Simulation summary

We ran HISS on Ti₂W₂C₃ (#12) and found that its computed band gap is 0.00 eV. When W₂B₃ (#44) is calculated with r2SCAN meta-GGA, the density of states within about 0.2 eV of the Fermi level is 0.252 states/eV per atom, the Drude plasma energy (mean over directions) is 5.644 eV and the resistivity times mean free path, ρλ (mean over directions) is 10.86 10⁻¹⁶ Ω m². We ran SevenNet-l3i5 (machine-learned potential) on KLi2F3 (Immm) and found that its lowest optical phonon at the zone centre (negative if imaginary) is 114.1 cm⁻¹. When K₂HgSiS₄ (#121) is calculated with HSE06 hybrid DFT, the computed smallest direct gap is 2.561 eV and the hole mass (harmonic mean over directions) is 1.520 m_e. We ran PET-OMat-S (machine-learned potential) on AgSbSn₂ (#123) (remark: without LO-TO splitting) and found that its highest zone-center phonon is 97 cm-1. We ran HSE06 hybrid DFT on Co₂VSi₂ (#139) and found that its lowest optical phonon at the zone centre (negative if imaginary) is 128.2 cm⁻¹. When ZnIr₂S₄ (#227) is calculated with DFT (PBEsol) (remark: doubtful), the mean electronic relative permittivity is 12.54, the mean lattice thermal conductivity at 300 K is 31.02 W/(m K), the mean lattice thermal conductivity at 300 K with a single isotope of each element is 32.14 W/(m K) and the long-wavelength refractive index (mean over directions) is 3.541. When h-BN (#194) (under an applied pressure of 4 GPa) is calculated with MS-B86bl, the computed band gap is 4.50 eV. In the lab, BN (hexagonal, P63/mmc) at ambient pressure shows a band gap of 6.4 eV (approximate). When RbNaZnS₂ (#15) is calculated with rVV10 (remark: doubtful: it includes the strain energy of another functional's geometry), the formation energy is -1.14 eV/atom. When ZrTaAl (#74) is calculated with r2SCAN meta-GGA, the density of states within about 0.2 eV of the Fermi level is 0.874 states/eV per atom, the Drude plasma energy (mean over directions) is 3.704 eV and the resistivity times mean free path, ρλ (mean over directions) is 12.38 10⁻¹⁶ Ω m². When zinc-blende Si₀.₅Ge₀.₅ (#216) is calculated with PET-OMAD-S (machine-learned potential), the volume is 21.2 Å³/atom. We ran HSE06 hybrid DFT on Sr₂ScRuO₆ (#225) (remark: not the ground state) and found that its formation energy is -2.58 eV/atom. We ran SevenNet-0 (machine-learned potential) on ScSbSe (#139) (remark: without LO-TO splitting) and found that its highest zone-center phonon is 175 cm-1. We ran HSE06 hybrid DFT on CsCoO2 (P4/nmm) (remark: not the ground state) and found that its largest spin moment on one atom is 2.929 μB. Experimentally, CsCoO2 (Cmce) has an ordered moment of 2.628 μB (for Co, 300 K, neutron powder diffraction). When Hf₂GaSb₃ (#115) (under an applied pressure of 4.5 GPa) is calculated with PET-MAD-S 1.6 (machine-learned potential), the volume is 21.2 Å³/atom. When Zr6AlGa2N3 (C2/m) is calculated with TM, the density of states within about 0.4 eV of the Fermi level is 0.366 states/eV per atom. When SrAuGaN (#129) is calculated with PET-MAD-S 1.6 (machine-learned potential), the lowest optical phonon at the zone centre (negative if imaginary) is 36.24 cm⁻¹. We ran rev-vdW-DF2 on Ga₂Al (#123) (remark: doubtful) and found that its density of states within about 0.2 eV of the Fermi level is 0.412 states/eV per atom. We ran SCAN on ordered PbSn₂Se₂.₅Te₀.₅ (#156) (remark: doubtful: it includes the strain energy of another functional's geometry) and found that its formation energy is -0.41 eV/atom. When Pt₅SiAs (#123) (using the Ni₅SiAs cell parameters) is calculated with DFT-LDA, the density of states within about 0.2 eV of the Fermi level is 0.344 states/eV per atom. When Al₄N₃P (#25) is calculated with HSE06 hybrid DFT, the formation energy is -1.08 eV/atom. We ran DFT-LDA on PbZnHg2S4 (I-42m) (remark: doubtful: it includes the strain energy of another functional's geometry) and found that its formation energy is -0.39 eV/atom. We ran DFT (PBEsol) on Au₂NiAg₃In₂ (#21) and found that its formation energy is -0.07 eV/atom. We ran r2SCAN meta-GGA on Y₃PtZn₃Si₂ (#189) and found that its lattice constant a is 6.890 Å, its lattice constant c is 4.210 Å, its density is 6.851 g/cm³ and its mean distance to the nearest neighbour is 2.736 Å.